Simulation summary

PET-OMat-S (machine-learned potential) gives tetragonal YAlN2 [I4_1/amd] (at the lattice parameters of YScN2) a lowest optical phonon at the zone centre (negative if imaginary) of -273.8 cm⁻¹.
DFT-LDA predicts that rhombohedral In2B2N3As [R3m] (at 1 gigapascals) has a volume of 11.8 Å³ per atom.
PET-OMat-S (machine-learned potential) predicts that trigonal MnCdTe2 [P-3m1] has a formation energy of -0.18 eV per atom.
DFT (PBEsol) gives monoclinic SiGe [Cm] a formation energy of 0.02 eV per atom.
GFN1-xTB (tight binding) predicts that tetragonal InGaPAs [P-4m2] has a volume of 24.5 Å³ per atom.
DFT (PBEsol) gives trigonal GaAlBP3 [P3m1] a bulk modulus of 99 GPa.
rSCAN gives rhombohedral ScInAl2Se6 [R3] a theoretical band gap of 1.73 eV.
DFT (PBEsol) gives rutile NbO2 a volume of 11.6 Å³ per atom. Experimentally, NbO2 (I41/a) has a volume of 11.72 Å³/atom (diffraction).
PET-OMAD-S (machine-learned potential) gives orthorhombic TiWO5 [Amm2] a volume of 12.9 Å³ per atom.
PBE0@PBE predicts that In9Ga3Se6TeS5 [P31m] (-2% biaxial strain in the (0001) plane) has a theoretical smallest direct gap of 2.365 eV.
vdW-DF-cx predicts that monoclinic ScAlN2 [C2/m] ((010) biaxial strain, ε = +0.8%) has a hole mass (harmonic mean over directions) of 0.419 m_e.
PET-MAD-S 1.6+D3(BJ) (machine-learned potential) gives monoclinic LaScSi2O7 [C2] ((010) biaxial strain, ε = +0.8%) a volume of 12.7 Å³ per atom.